Within PBEsol, at 300 K with vibrations, Sc2Os3Al (P6_3/mmc) is found to have a V(300 K) from PBEsol including phonons of 16.36 A^3/atom. Within PBEsol, at 300 K with vibrations, K2AcClF4 (P4/mmm) is found to have a V(300 K) from PBEsol including phonons of 21.33 A^3/atom. Within PBEsol, at 300 K with vibrations, Zr2RuSi2 (C2/m) is found to have a V(300 K) from PBEsol including phonons of 16.75 A^3/atom. CsCl-type YTl (Pm-3m) was studied in PBEsol, at 300 K with vibrations, where its V(300 K) from PBEsol including phonons equals 26.46 A^3/atom. When it is measured, the volume is 26.39 Å³/atom (diffraction). CeOs4P12 (Im-3) was studied in PBEsol, at 300 K with vibrations, where its V(300 K) from PBEsol including phonons equals 15.43 A^3/atom. CaBe2Ge2-type PrNi2As2 was studied in PBEsol, at 300 K with vibrations, where its V(300 K) from PBEsol including phonons equals 16.50 A^3/atom. Tb2Mo2C3 (C2/m) was studied in PBEsol, at 300 K with vibrations, where its V(300 K) from PBEsol including phonons equals 14.67 A^3/atom. Ta2AuBe2 (P4/mbm) was studied in PBEsol, at 300 K with vibrations, where its V(300 K) from PBEsol including phonons equals 13.48 A^3/atom.